MgSnO2 (P4mm), under an applied pressure of 3 GPa | DFT-HSE06 | calculated smallest direct gap 2.586 eV
InSc2YN4 (P4mm) | DFT-HSE06 | calculated smallest direct gap 1.459 eV
cubic perovskite TaKO3, +3% strain along [110], no Poisson relaxation | HSE06@PBE | calculated smallest direct gap 4.379 eV [measured: unstrained TaKO3 (Pm-3m): smallest direct gap 4.15 eV (295 K, spectroscopic ellipsometry)]
YLaO3 (P3m1) | MS2 | calculated smallest direct gap 4.689 eV
VNb2TaO10 (Pm), uniaxial strain ε = +1.5% along [100] | r2SCAN+D3(BJ) | calculated smallest direct gap 2.447 eV
Al2PSb (R3m), (0001)-plane biaxial strain: +0.8% | DFT-PBEsol | calculated smallest direct gap 0.330 eV
SrBa3O4 (Pm-3m), uniaxial strain ε = +3% along [001] | DFT-PBE | calculated smallest direct gap 2.146 eV
rock-salt BN | GW (G₀W₀@PBE) | calculated smallest direct gap 6.838 eV [measured: BN (hexagonal (h-BN), P63/mmc): smallest direct gap 6.4 eV (film, 300 K, photocurrent spectroscopy)]
HfSiC2 (P6_3mc), under an applied pressure of 7.5 GPa | HSE06@PBE | calculated smallest direct gap 1.757 eV
PbSrHfSnO6 (Pmmm), at 6 GPa | SCAN | calculated smallest direct gap 3.904 eV
Ga2AlN3 (P3m1), +6.75% shear strain between [1-100] and [0001] | DFT-PBE | calculated smallest direct gap 1.973 eV [measured: Ga2AlN3 (alloy, P63mc): band gap 4.09 eV (film, photoluminescence peak)]
Ag2H2OTe (Pm) | DFT-HSE06 (remark: doubtful: the step to a band edge, which was taken from another method's bands, may not hold here) | calculated smallest direct gap 1.014 eV
wurtzite GaAs (P6_3mc), uniaxial strain ε = +3.6% along [0001] | MS2 | calculated smallest direct gap 0.456 eV [measured: unstrained GaAs (zincblende, F-43m): band gap 1.4 eV]
InBN2 (P-4m2), +1.5% strain along [110], no Poisson relaxation | HSE06@PBE | calculated smallest direct gap 1.720 eV
Sc2GaN3 (P3m1), P3m1 order with 17% unlike pairs | GW (G₀W₀@PBE) | calculated smallest direct gap 3.356 eV
WO2, nanosheet | GLLB-SC | calculated smallest direct gap 2.292 eV
SnGe2Si3N8 (Pm), uniaxial strain ε = -1% along [100] | HSE06@PBE | calculated smallest direct gap 4.078 eV
Au4HfS4 (I-42m) | DFT-HSE06 | calculated smallest direct gap 0.683 eV
1T-HfS2 (P-3m1), +1.5% shear deformation between [1-100] and [0001] | HSE06@PBE | calculated smallest direct gap 2.787 eV
NbYO4 (P-4m2) | RPBE | calculated smallest direct gap 2.083 eV [measured: NbYO4 (C2/c): optical gap 4.3 eV (luminescence excitation spectrum)]
AgCsO (I4/mmm), initial symmetry I-4m2 | B3LYP | calculated smallest direct gap 3.182 eV
SnO2, nanosheet, uniaxial strain of +2% in the sheet plane, transverse to the shortest primitive vector | DFT-PBE | calculated smallest direct gap 3.009 eV
AlIn3P2As2 (Cm) | DFT-PBEsol | calculated smallest direct gap 0.532 eV
orthorhombic ZnSiN2 (Pna21) | r2SCAN+SOC | calculated smallest direct gap 4.152 eV
Sn2LaNaO6 (P4/mmm) | PBE+D3 | calculated smallest direct gap 1.643 eV
InLaSrO4 (I4mm) | GW (G₀W₀@PBE) | calculated smallest direct gap 5.168 eV
SnO (Cmce) | DFT-r2SCAN | calculated smallest direct gap 1.991 eV [measured: SnO (P4/nmm): smallest direct gap 2.27 eV]
TiGeO4 (Cmmm), (100)-plane biaxial strain: +2% | GW (G₀W₀@PBEsol) | calculated smallest direct gap 2.617 eV
15R-ZnS, +2.25% shear deformation between [1-100] and [0001] | DFT-PBEsol | calculated smallest direct gap 2.077 eV [measured: unstrained ZnS (β, F-43m): band gap 3.54 eV (300 K)]
WTiO5 (Pmc2_1) | WC | calculated smallest direct gap 0.895 eV
Ga2AlP3 (C222) | revPBE+D3(BJ) | calculated smallest direct gap 1.794 eV
PbO, nanosheet, uniaxial ε = +2% along the shortest lattice translation | rev-vdW-DF2 | calculated smallest direct gap 2.842 eV